Calculated properties

rock salt ZnO (No. 225); vdW-DF3-opt2; K0 180 GPa; vs measured: bulk modulus 191 GPa (powder, 300 K, X-ray P-V-T Birch-Murnaghan fit)
Al2S2Se (No. 109), V(Al)[0] center, 40-atom supercell, referenced to the pure elements; rMS-RPBEl (remark: doubtful: it includes the strain energy of another functional's geometry); defect formation energy 4.36 eV
Hf3Zr3AuSb2 (No. 157), Pb(Sb) center, substitution level 1/6; r²SCAN; unit-cell edge length a 7.773 Å; lattice parameter c 3.777 Å; mean distance between the dopant and its 9 nearest neighbours 3.027 Å; volume change per atom 0.485 %
BaCeN2 (No. 194), (11-20) surface plane, t_film = 5.5 Å; HSE; conduction band minimum below the vacuum level 1.17 eV
Ti3CoAl8 (No. 10); MS-B86bl; average DOS within approximately ±0.4 eV of the Fermi level 0.460 states/eV per atom
Sc2IrO6 (No. 136); MACE-MPA-0 (machine-learned potential); atomic volume 12.0 Å3/atom
Sc3BiTe2 (No. 71), (001) surface plane, t_film = 18.6 Å; GGA-PBEsol; γ_surf 0.79 J m-2
ZrNbNO3 (No. 4), V(N)[0] center, calculated in a cell of 24 atoms; r²SCAN+D3(BJ); theoretical maximum gap around the Fermi energy 1.377 eV; theoretical energy gap between occupied and unoccupied states 0.213 eV
V5WRu4 (P4/mmm), (110) surface, 6.3 Å film; GGA-PBEsol; γ_surf 2.87 J m-2
Pd2B (No. 58); SG4; average DOS within approximately ±0.2 eV of the Fermi level 0.284 states/eV per atom
K3YCl6 (No. 148); HSE; theoretical band gap 6.70 eV
Rh5Ga2Ge (No. 55), V(Ga)[0] center, calculated in a cell of 32 atoms; GGA-PBEsol; average DOS within approximately ±0.4 eV of the Fermi level 0.681 states/eV per atom